First-principles data

Q: What does DFT (PBEsol) give for MnFePd6 in Fm-3m (+3% biaxial strain in the (001) plane)?
A: The D(E) averaged from about 0.2 eV below to about 0.2 eV above EF is 0.759 states/eV per atom, the max. atomic spin moment ms is 3.877 μB, the strain energy is 13.61 meV atom⁻¹ and the average in-plane normal stress (+ tensile, − compressive) is 4.888 GPa.

Q: What does DFT (PBEsol) give for the Fe-Co-Cu compound Fe₂Co₃Cu₃ in P4mm?
A: The D(E) averaged from about 0.2 eV below to about 0.2 eV above EF is 0.821 states/eV per atom, the spin polarization around the Fermi energy is -56.19 % and the max. atomic spin moment ms is 2.642 μB.

Q: What does DFT (PBEsol) give for the Ba-Sr-Ga compound BaSrGa₄ in Pmmm (cell parameters taken from BaCaGa₄)?
A: The D(E) averaged from about 0.2 eV below to about 0.2 eV above EF is 0.520 states/eV per atom.

Q: What does DFT (PBE) give for bcc Fe in Im-3m?
A: The D(E) averaged from about 0.2 eV below to about 0.2 eV above EF is 0.966 states/eV per atom, the mean Fermi speed is 3.995 10⁵ m/s, the spin polarization around the Fermi energy is 46.24 %, the modulus of rigidity (Hill average) is 83.95 GPa, the Young's modulus (Voigt–Reuss–Hill average) is 220.5 GPa and the elastic modulus C11 is 286.2 GPa.
Experiment gives it a shear modulus of 82 GPa (α, 293 K), a Young's modulus of 205 GPa (polycrystal, mean of compiled measurements) and a C11 of 237 GPa (α, bcc, single crystal, 298 K).

Q: What does DFT (PBEsol) give for the hafnium titanium nitride Hf₂TiN₃ in I4/mmm?
A: The D(E) averaged from about 0.2 eV below to about 0.2 eV above EF is 0.339 states/eV per atom, the intraband plasma frequency ωp (isotropic average) is 7.208 eV, the Drude plasma frequency for light polarized in the basal plane is 8.285 eV, the intraband plasma frequency ωp (E ∥ c) is 4.311 eV, the direction-averaged resistivity scaling figure of merit (ρ0λ) is 7.835 10⁻¹⁶ Ω m² and the in-plane ρλ product is 6.141 10⁻¹⁶ Ω m².

Task: estimate the DFT (PBE) result for the titanium niobium boride Ti₃NbB₄ in Pm (under biaxial strain of -1.2% in the (010) plane).
Answer: D(E) averaged from about 0.2 eV below to about 0.2 eV above EF 0.459 states/eV per atom, strain energy 5.302 meV atom⁻¹ and average in-plane normal stress (+ tensile, − compressive) -6.474 GPa

Q: What does AM05 give for alpha-MoSi₂ in I4/mmm (under biaxial strain of -1% in the (110) plane)?
A: The D(E) averaged from about 0.2 eV below to about 0.2 eV above EF is 0.084 states/eV per atom.

Q: What does PW91 give for the lanthanum gold gallium antimonide La₂Au₄GaSb in R-3m (under biaxial strain of +1.2% in the (10-10) plane) (remark: doubtful)?
A: The D(E) averaged from about 0.2 eV below to about 0.2 eV above EF is 0.390 states/eV per atom.

Task: estimate the DFT-LDA result for HfPtSiP in P4/nmm.
Answer: D(E) averaged from about 0.2 eV below to about 0.2 eV above EF 0.427 states/eV per atom

Task: estimate the RPBE result for the Au-Ga-Pb compound Au₄GaPb in R3 (at 12 GPa).
Answer: D(E) averaged from about 0.2 eV below to about 0.2 eV above EF 0.291 states/eV per atom

Task: estimate the DFT (PBE) result for LiPt6Pd in P4/mmm (-1% uniaxial strain along [001]).
Answer: D(E) averaged from about 0.2 eV below to about 0.2 eV above EF 1.071 states/eV per atom, strain energy 0.703 meV atom⁻¹ and uniaxial stress σ (positive in tension) -1.476 GPa

Q: What does r2SCAN meta-GGA give for antiperovskite Co₃SnC?
A: The D(E) averaged from about 0.2 eV below to about 0.2 eV above EF is 0.381 states/eV per atom, the spin polarization around the Fermi energy is -40.52 % and the max. atomic spin moment ms is 1.023 μB.

Task: estimate the r2SCAN meta-GGA result for the lithium indium bismuth chloride LiInBiCl in P-6m2 (remark: doubtful).
Answer: D(E) averaged from about 0.2 eV below to about 0.2 eV above EF 0.869 states/eV per atom

Task: estimate the DFT (PBEsol) result for the tungsten aluminum boride WAlB₃ in Cm (cell parameters taken from CrAlB₃).
Answer: D(E) averaged from about 0.2 eV below to about 0.2 eV above EF 0.095 states/eV per atom

Task: estimate the DFT (PBE) result for ZrPt2Se6 in P-3m1.
Answer: D(E) averaged from about 0.2 eV below to about 0.2 eV above EF 0.148 states/eV per atom

Task: estimate the DFT (PBEsol) result for Sc2YN3 in P-3m1.
Answer: D(E) averaged from about 0.2 eV below to about 0.2 eV above EF 0.028 states/eV per atom